Simulation summary

Sc4AlInN6 (C2/m) / PET-OMAD-S (machine-learned potential) / atomic volume 10.9 A^3/atom
AgAlPt3O8 (R3m) / PBEsol (remark: doubtful) / direction-averaged hole mass mh (harmonic mean) 7.486 m0
ZnTe (F-43m), +3% biaxial strain in the (001) plane / MACE-MPA-0 (machine-learned potential) / atomic volume 30.5 A^3/atom [experimental value: unstrained ZnTe (F-43m): volume = 28.08 Å³/atom (diffraction)]
CeTe3, ultrathin sheet / PBEsol / maximum local spin moment 0.660 μ_B
W3VS8 (Pmm2), -1.6% uniaxial strain along [100] / PBE+D3(BJ) / a-axis lattice constant 3.101 Å / b 11.94 Å / lattice parameter c 5.482 Å / ρ_calc 7.026 g/cc / average nearest-neighbour interatomic distance 2.375 Å / min. V–1NN distance 2.332 Å
HfZrO4 (P-4m2), -1.6% uniaxial strain along [110] / PBEsol (remark: without LO-TO splitting) / highest Γ-point phonon frequency 670 cm-1
Cu2InAlO4 (C2/m) / MS2 / electron effective mass m* 0.54 m0
hexagonal WO3 (P6/mmm) / PBE / stiffness matrix element C33 586.4 GPa / stiffness matrix element C44 57.49 GPa / Hill-averaged Poisson ratio 0.241 / longitudinal wave speed cL in a polycrystal 7.269 km s⁻¹ / isotropic aggregate VS 4.247 km s⁻¹ / Debye temperature (elastic) 564.8 K [experimental value: WO3 (phase not stated): Debye temperature = 380 K (1 to 55 K, calorimetric, heat capacity)]
TiO2 (anatase), +2.4% biaxial strain in the (001) plane / GW (G0W0@PBE) / calculated VBM–CBM gap 3.27 eV [experimental value: unstrained TiO2 (anatase, I41/amd): band gap = 3.2 eV]
Cs2AgAlF6 (Fm-3m) / PBE / K0 40 GPa
delafossite CuScO2 (R-3m) / SCAN (remark: doubtful) / direction-averaged hole mass mh (harmonic mean) 0.982 m0
YCuAs2 (P4/nmm) / PBE / ρ_calc 6.636 g/cc / average nearest-neighbour interatomic distance 2.685 Å / a-axis lattice constant 3.910 Å / lattice parameter c 9.895 Å / average nearest-neighbor distance at the 12-coordinate Y site 3.085 Å [experimental value: a = 3.888, c = 9.881 Å (293 K, diffraction)]
InGa3As2Sb2 (P3m1), +1.6% biaxial strain in the (0001) plane / HSEsol / calculated VBM–CBM gap 0.00 eV
ordered Sc0.5In0.5N (P4/mmm) / PBEsol / electron effective mass m* 0.11 m0
Sr2ZrSnO6 (I4/m), +1.5% biaxial strain in the (001) plane / PBEsol / electron effective mass m* 0.51 m0
MgZn5O6 (P31m) / PBE / a-axis lattice constant 5.686 Å / lattice parameter c 5.277 Å / ρ_calc 5.027 g/cc / average nearest-neighbour interatomic distance 1.995 Å / min. O–1NN distance 1.986 Å / first-shell O bond distance (max.) 2.014 Å
ordered HfSe1.75Te0.25 (Pm), +2% biaxial strain in the (001) plane / PBE+D3(BJ) / energy relative to the unstrained structure 7.142 meV/atom / mean in-plane stress (negative in compression) 2.201 GPa
SiCO4 (C2) / PBE / electron effective mass m* 3.54 m0
TmNi2B2C (I4/mmm) / PBE / calculated VBM–CBM gap 0.00 eV [experimental value: band gap = 0 eV (a metal, no gap)]
TiGaO3 (R3c), on the lattice of TiInO3 / PBEsol / near-Fermi-level density of states (DOS, window half-width ≈ 0.2 eV) 0.448 states/eV per atom / spin polarization around the Fermi energy 61.12 % / maximum local spin moment 0.527 μ_B
wolframite-type FeNbO4 / HSE06 (remark: not the ground state) / calculated VBM–CBM gap 3.26 eV [experimental value: optical gap = 2.04 eV (monoclinic, powder, diffuse reflectance)]
ordered Mg0.5Hg0.5Se (P3m1), -2.25% uniaxial strain along [1-100] / SevenNet-l3i5 (machine-learned potential) (remark: without LO-TO splitting) / highest Γ-point phonon frequency 254 cm-1
SnPbGe2 (Pmn2_1), -2% biaxial strain in the (001) plane / r²SCAN / near-Fermi-level density of states (DOS, window half-width ≈ 0.2 eV) 0.076 states/eV per atom / energy relative to the unstrained structure 6.604 meV/atom / mean in-plane stress (negative in compression) -1.669 GPa
Sn4C3Ge (P3m1) / rev-vdW-DF2 / a-axis lattice constant 3.719 Å / lattice parameter c 12.71 Å / ρ_calc 6.364 g/cc / average nearest-neighbour interatomic distance 2.259 Å / min. Ge–1NN distance 2.543 Å / first-shell Ge bond distance (max.) 2.672 Å
MoSe2, sheet, -1% biaxial strain in its plane / RPBE / frequency of the lowest Γ-point optical mode (negative values denote imaginary frequencies) 153.5 cm-1
TiPtSi (F-43m), -1% uniaxial strain along [001] / PBE / atomic volume 17.0 A^3/atom
NaAg2SbS4 (I-42m) / PBE / atomic volume 26.0 A^3/atom
Zr2VN (P6_3/mmc), on the lattice of Zr2AlN / RPBE / near-Fermi-level density of states (DOS, window half-width ≈ 0.2 eV) 0.848 states/eV per atom / spin polarization around the Fermi energy 24.34 % / maximum local spin moment 1.669 μ_B
cubic Cs3Sb (Fm-3m), -2.4% uniaxial strain along [110] / PBE / electron effective mass m* 0.23 m0
CdZn3S4 (P3m1) / LDA / atomic volume 20.3 A^3/atom
ScBiFe2O6 (R3), -3% biaxial strain in the (0001) plane / MACE-MPA-0 (machine-learned potential) / atomic volume 11.9 A^3/atom
CaZrB4C4 (P4/m) / PBEsol / near-Fermi-level density of states (DOS, window half-width ≈ 0.2 eV) 0.104 states/eV per atom